DFT results

Calculations on CaGa2O4 in Pna21 with r2SCAN meta-GGA yield a V/N of 13.0 Å^3/atom. When it is measured, the volume is 12.69 Å³/atom (diffraction).

With r²SCAN+D4, we obtain for BPO4NH3 in P1 a shear modulus μ of 31 GPa and an elastic modulus of 75 GPa.

With r²SCAN+rVV10, we obtain for Hg2CdZn2Be3Te8 in P-4 a shear modulus μ of 24 GPa and an elastic modulus of 63 GPa.

Calculations on the (100) surface of TaW2Co2NiB3 in P21/c (no spin) with r2SCAN meta-GGA yield a work function φ of 4.94 eV.

Calculations on Fe6Al7 in R-3m with r2SCAN meta-GGA yield a mass per unit volume of 5.07 g/cc, an energy relative to competing phases of 31 meV atom⁻¹, a cohesive energy per atom of 4.30 eV atom⁻¹ and a N(E_F) of 0.30 per eV per atom.

Calculations on Cu9Te in P4/nmm with r2SCAN meta-GGA yield a V/N of 13.8 Å^3/atom.

Calculations on Mg6Ti9N16 in P2/m (ion: Cu, by: interstitial, directions: 1) with a learned potential (on structures that it relaxed and DFT didn't) yield a copper interstitial migration energy along the most favorable pathway (machine-learning potential) of 0.34 eV.

With r²SCAN+rVV10, we obtain for Ba21P4S14 in C2/m (no spin) a ΔE_f of -2.05 eV atom⁻¹.

With HSE06 hybrid DFT, we obtain for CuAu-ordered InGaSb2 in P-4m2 a calculated min. direct gap of 0.40 eV and a calculated energy gap including spin-orbit interaction of 0.14 eV. As measured, Ga0.5In0.5Sb (alloy, F-43m) has a band gap of 0.34 eV and a band gap of 0.43 eV.

Calculations on Cs2Sr2TiTa2O10 in Fmm2 with r2SCAN meta-GGA yield a mass per unit volume of 6.58 g/cc, an energy relative to competing phases of 2 meV atom⁻¹ and a cohesive energy per atom of 6.28 eV atom⁻¹.

Calculations on Nb3Te2I6 in P3m1 with r²SCAN+D4 yield a shear modulus μ of 14 GPa and an elastic modulus of 36 GPa.

With r2SCAN meta-GGA, we obtain for the (10-14) surface of Th2GeTe in R-3m a surface energy γ of 0.80 J/m2.

Calculations on the (110) surface plane of LaCu4Al in Cmmm with r2SCAN meta-GGA yield a surface energy γ of 1.27 J/m2.

Calculations on OsAsP in Pmn21 with r²SCANh yield a magnetic moment per atom of 0.00 Bohr magnetons per atom.

With r2SCAN meta-GGA, we obtain for ErPt6Ga3 in R-3c a mass per unit volume of 15.87 g/cc, an energy relative to competing phases of 0 meV atom⁻¹ and a N(E_F) of 0.26 per eV per atom.

Calculations on Ru2TiSi in Fm-3m with r²SCANh yield a magnetic moment per atom of 0.00 Bohr magnetons per atom.